DFT results

* Si5C4Ge (R3m): PET-OMAD-S (machine-learned potential) (remark: without LO-TO splitting) ω_max(Γ) 867 cm^-1
* FeS (P63/mmc, hexagonal): PET-OMat-S (machine-learned potential) volume per atom 12.2 Å³/atom [measured: FeS (P-62c): volume = 15.11 Å³/atom (diffraction)]
* In3AlN2Sb2 (Cmm2), at 3 GPa: r2SCAN meta-GGA density of electronic states g(E) within roughly 0.2 eV on either side of the Fermi level 0.237 states/eV per atom
* In2BSb3 (Imm2, orthorhombic): PET-OMat-S (machine-learned potential) (remark: without LO-TO splitting) ω_max(Γ) 511 cm^-1
* NiCoGeSi (Pm, monoclinic): PET-OMat-S (machine-learned potential) softest optical mode frequency at q = 0 (negative if unstable) 83.40 cm^-1
* BaSrHf2O6 (Fm-3m), +3% biaxial strain in the (001) plane: GGA-PBEsol calculated electronic band gap 3.46 eV
* NbTaO5 (P2/m, monoclinic): GGA-PBEsol enthalpy of formation -2.80 eV/atom
* TaBiO4 (Cmmm, orthorhombic): optB88-vdW calculated smallest valence-to-conduction band gap at the same k-point 1.846 eV [measured: TaBiO4 (P-1): band gap = 3.06 eV (powder, UV-vis diffuse reflectance)]
* CuAgI2 (P3m1, trigonal): GGA-PBEsol unit-cell parameter a 4.321 Å, unit cell dimension c 7.312 Å, density 5.973 g/cm3, average nearest-neighbor distance ⟨d_NN⟩ 2.629 Å
* BiAlO3 (R3m), -1.2% biaxial strain in the (0001) plane: GGA-PBEsol volume per atom 10.8 Å³/atom
* Y5Rh11Co4C4 (P4/mmm): GGA-PBE enthalpy of formation -0.40 eV/atom
* ordered In0.6Al0.4As0.6Sb0.4 (R3m, rhombohedral): PET-OMat-S (machine-learned potential) B_0 47 GPa
* Ba2Ge (Pnma), +2% uniaxial strain along [100], other dimensions held: SevenNet-l3i5+D3(BJ) (machine-learned potential) strain-induced change in total energy 1.635 meV/atom, tension-positive uniaxial stress 0.666 GPa
* Al5InP6 (Pmm2, orthorhombic), keeping the InAl5As6 lattice: GGA-PBEsol average nearest-neighbor distance ⟨d_NN⟩ 2.464 Å, ⟨d_NN⟩ (P site, 4-fold coordination) 2.486 Å
* Zn8NiMgO10 (Cm, monoclinic): PBE+U enthalpy of formation -1.83 eV/atom
* HfGeO4 (P21/m): GGA-PBE softest optical mode frequency at q = 0 (negative if unstable) 36.19 cm^-1, direction-averaged optical dielectric constant 4.301, mean long-wavelength refractive index 2.074
* Al2ScN3 (P63mc, hexagonal): GGA-PBEsol m_h* (harmonic average over directions) 2.033 m_e
* TaNbAs2 (R-3m): PET-OMAD-S (machine-learned potential) volume per atom 17.8 Å³/atom
* CdZnO2 (P3m1), -2.4% biaxial strain in the (0001) plane: GGA-PBE (remark: without LO-TO splitting) ω_max(Γ) 541 cm^-1
* TiWC2 (Pmm2, orthorhombic): DFT-LDA (remark: doubtful: it includes the strain energy of another functional's geometry) enthalpy of formation -0.19 eV/atom
* ordered Hf0.5Zr0.5Se2 (P-4m2, tetragonal), at 3 gigapascals: RPBE+SOC calculated electronic band gap 0.25 eV
* ordered Sn0.5Ge0.5O (P4/nmm, tetragonal): r²SCAN+rVV10 calculated electronic band gap 0.86 eV
* GeH (P42/mmc, tetragonal): GGA-PBE volume per atom 12.4 Å³/atom
* Hf4CN3 (Cmmm, orthorhombic): rSCAN density of electronic states g(E) within roughly 0.2 eV on either side of the Fermi level 0.231 states/eV per atom